Formula, Symmetry, System, expt., Method, Remark, Theoretical band gap [eV]
ordered In0.5Al0.5N, P3m1, -, "In0.5Al0.5N (alloy, wurtzite, P63mc): optical gap = 2.56 eV (film, sputtered on sapphire, degenerate n-type 10^20-10^21 cm-3, Burstein-Moss shifted)", revTPSS, -, 0.75
zinc-blende GaP, F-43m, on the lattice of AlP, "unstrained GaP (zincblende, F-43m): band gap = 2.35 eV (0 K)", PBEsol, -, 1.49
BaTiSi3O9, P-6c2, -, -, WC, -, 3.12
zinc-blende ZnS, -, -, band gap = 3.7 eV (zinc blende), GW (G0W0 from PBE), -, 3.39
ordered Ge1.5Si1.5N4, R3, "(10-10)-plane biaxial strain: -2.4%, cell clamped out of plane", -, PBE0@PBE, -, 5.82
manganous pyrophosphate, P21/c, +0.8% biaxial strain parallel to (001), -, HSE06, not the ground state, 4.59
gallium monoarsenide, -, -, band gap = 1.43 eV (bulk), rev-vdW-DF2, -, 0.15
LaRh3Ga2, P6/mmm, +1% biaxial strain parallel to (0001), -, PBEsol, -, 0.00
W3ZrS4Se4, P-6m2, -, -, PBE+D3(BJ), -, 0.00
TiNb7N8, Cmmm, -, -, revTPSS, -, 0.00
Zn2HfGeO6, R3, pressure: 4 GPa, -, HSE06@PBE, -, 5.12
cadmium metavanadate, C2/m, -, -, PBE, -, 2.47
Ba3ZrOsO7, I4mm, -, -, PBEsol, -, 0.00
NbVO5, Cm, -, -, PBE, -, 1.74
K2AgSbBr6, Fm-3m, -, -, HSE06@PBE, -, 1.54
4H-carborundum, -, -, "band gap = 3.26 eV (4H, below 5 K)", PBEsol, -, 2.11
TiRuO4, P21/c, pressure: 10 GPa, -, BLYP, -, 0.00
NaVO2, R-3m, +1.5% biaxial strain in the (001) plane, -, r2SCAN, not the ground state; doubtful: so small a gap may close between the k-points, 0.09
Ba2ZrTiO6, I4/mmm, constrained to the Pb2ZrTiO6 lattice, "unstrained Ba2ZrTiO6 (alloy, Pm-3m): band gap = 3.3 eV (diffuse reflectance)", PBEsol, -, 2.32
Ba2SrTi3O9, P4mm, +1.6% biaxial strain parallel to (001), -, LDA, -, 1.70
lead zirconate titanate 50/50, I4mm, -, -, PBEsol0, -, 3.99
ordered W0.5Mo0.5Te2, -, nanosheet, -, r2SCAN, -, 1.11
Bi6Se2Te7, C2/m, -, -, r2SCAN+D3(BJ), -, 0.75
KLaZrTiO6, P2/m, -, -, HSE06, -, 3.58
silver metaborate, I-42d, -, -, LAK, -, 1.92
AlInGa2S6, R3, uniaxial strain ε = +3% along [11-20], -, PBEsol0, -, 2.65
MgZn5O6, R3, +1% biaxial strain parallel to (0001), -, HSE06@PBE, -, 2.83
copper monofluoride, P63mc, -, -, HSE06, -, 1.61
cubic strontium titanium oxide, -, -, band gap = 3.2 eV (cubic perovskite), GW (G0W0 from PBE), -, 3.39
PbBr2, Cmce, -0.5% biaxial strain in the (001) plane, "unstrained PbBr2 (Pnma): optical gap = 3.97 eV (8 K, polarized reflectance)", LDA, -, 2.29
cubic tripotassium bismuthide, Fm-3m, uniaxial strain ε = +2% along [110], -, GW (G0W0 from PBE), -, 0.62
GaAlBSb3, C2221, -, -, HSE06@PBE, -, 0.99